{"compound": "α-As2Te3", "space_group": "C2/m", "system": "Fe substituting for Te (site 3 of 3), 1 in 18", "method": "HSE12s", "calculated largest spacing between adjacent energy levels near the Fermi level [eV]": 0.382, "calculated HOMO-LUMO gap [eV]": 0.382, "M_tot per cell [μ_B]": 2, "largest single-site spin moment (m_max) [μ_B]": 3.285, "observed": "undoped As2Te3 (alpha, monoclinic, C2/m): band gap 0.46 eV"}
{"compound": "HgZn2S2Te", "space_group": "Imm2", "system": "Ag substituting for Hg, 1 in 5", "method": "HSE06", "calculated largest spacing between adjacent energy levels near the Fermi level [eV]": 0.669, "calculated HOMO-LUMO gap [eV]": 0.000}
{"compound": "ordered Mg0.5Zn0.5S", "space_group": "P-4m2", "method": "HSE06", "calculated largest spacing between adjacent energy levels near the Fermi level [eV]": 3.817, "calculated HOMO-LUMO gap [eV]": 3.817}
{"compound": "Al8PAs5Sb2", "space_group": "Pm", "system": "P_Sb⁰ (site 1 of 2), 48-atom supercell", "method": "r²SCAN0", "calculated largest spacing between adjacent energy levels near the Fermi level [eV]": 2.552, "calculated HOMO-LUMO gap [eV]": 2.552}